Simulation summary

SnSi2O6 in C2; rigid-ion Morse (force field); V/N: 14.8 Å^3/atom
NaLuPd6O8 in Pm-3; PBEsol; V/N: 11.6 Å^3/atom
W3MoS8 in P-6m2; GFN1-xTB (tight binding); V/N: 17.1 Å^3/atom
Ag3PS4 in Pmn21; SevenNet-0 (machine-learned potential); V/N: 22.2 Å^3/atom [lab value: volume 21.32 Å³/atom (diffraction)]
Al3Ga3InAs7 in Cm; PET-OMAD-S (machine-learned potential); V/N: 23.5 Å^3/atom
ordered Sc0.5In0.5N in R-3m, uniaxial strain ∥ [0001]: -0.8%; PBEsol; V/N: 11.8 Å^3/atom
VGe3 in Pm-3n, uniaxial strain ∥ [111]: +2.4%; MACE-MPA-0 (machine-learned potential); V/N: 15.6 Å^3/atom
Y2PtSnO6 in R-3; PBEsol; V/N: 13.6 Å^3/atom
ordered PbS0.2Se0.8 in I4/mmm; PBE; V/N: 29.8 Å^3/atom
ordered In0.5Ga0.5As0.75Sb0.25 in Pm; PBEsol; V/N: 26.7 Å^3/atom
HfAl2CdO6 in P-3m1, +1.5% (0001) biaxial strain; PBE; V/N: 11.7 Å^3/atom
InAl2Ni in P2/m; PET-OMAD-S (machine-learned potential); V/N: 16.3 Å^3/atom
NiCoFe2 in Pmmm; EAM (force field); V/N: 11.4 Å^3/atom
ordered Ge0.625Si0.375 in Cm, uniaxial strain ∥ [010]: -3%; SevenNet-0 (machine-learned potential); V/N: 22.1 Å^3/atom
α-quartz silicon dioxide in P3_221; rigid-ion Morse (force field); V/N: 12.7 Å^3/atom [lab value: volume 12.62 Å³/atom (diffraction)]
germanium carbide (GeC) in P-6m2; r²SCAN+D3(BJ); V/N: 11.0 Å^3/atom
SrCoSn in Pnma; PBE; V/N: 23.1 Å^3/atom
NiCoSi4 in R-3m; GFN1-xTB (tight binding); V/N: 14.2 Å^3/atom
VW3S8 in Pmm2, uniaxial strain ∥ [100]: -1.6%; PBE+D3(BJ); V/N: 16.9 Å^3/atom
ordered AlP0.5As0.25Sb0.25 in Pmm2; LDA; V/N: 22.5 Å^3/atom
ordered CuIn0.5Ga0.5O2 in P2/m; MACE-MPA-0 (machine-learned potential); V/N: 12.9 Å^3/atom
Hf3GeO8 in P-43m; PBE; V/N: 10.8 Å^3/atom
cinnabar mercuric telluride in P3_121; PBEsol; V/N: 29.9 Å^3/atom [lab value: HgTe (F-43m): volume 33.50 Å³/atom (diffraction)]
bismuth monotelluride (BiTe) in R-3m, +2.25% (0001) biaxial strain; GFN1-xTB (tight binding) (remark: doubtful: it relaxed to a cell whose proportions differ from the given one's by over 8%); V/N: 28.1 Å^3/atom [lab value: unstrained BiTe (P-3m1): volume 33.89 Å³/atom (diffraction)]
Ag5Au4Sb3 in P3m1; PBEsol; V/N: 19.0 Å^3/atom
CoNi in Fd-3m; EAM (force field); V/N: 11.6 Å^3/atom
TiTaW2 in P4/mmm; EAM (force field); V/N: 16.7 Å^3/atom
SiC in P63/mmc; PBE; V/N: 8.5 Å^3/atom [lab value: SiC (R3m): volume 10.35 Å³/atom (diffraction)]
GeSi2C2 in Imm2; rev-vdW-DF2; V/N: 13.6 Å^3/atom
HfTiSi2 in Pmn21, -2.25% biaxial strain in the (001) plane; PBE; V/N: 15.5 Å^3/atom
ordered InP0.5As0.25Sb0.25 in R3m; PBE; V/N: 29.6 Å^3/atom
Ru2LaKO6 in Amm2, +3.6% (001) biaxial strain; MACE-MPA-0 (machine-learned potential); V/N: 13.1 Å^3/atom